Compound; Symmetry; System; Functional; Volume [Å³/atom]; observed
TiPtS2Se2; P-3m1; -; rev-vdW-DF2; 20.1; -
AuCuZn2; Pmmn; -; PBEsol; 13.9; AuCuZn2 (Fm-3m): volume = 14.26 Å³/atom (diffraction)
Nb3CoBi; P21/m; -; SG4; 18.1; -
PbMgS2; R-3m; 1.5 GPa; PBEsol; 21.0; -
La4Ti3O12; R-3; 12 GPa; r²SCAN; 11.6; La4Ti3O12 (R-3) at ambient pressure: volume = 12.33 Å³/atom (diffraction)
C10H18; P21/c; 1 GPa; HSE06+D3; 6.9; C10H18 (P21/c) at ambient pressure: volume = 7.68 Å³/atom (100 K, diffraction)
CaRh2S6; P-31m; -; HSE06; 18.8; -
Hf2NbVN4; P-1; ordering with P-1 symmetry, 60% of pairs unlike; PET-MAD-S 1.6 (machine-learned potential); 10.8; -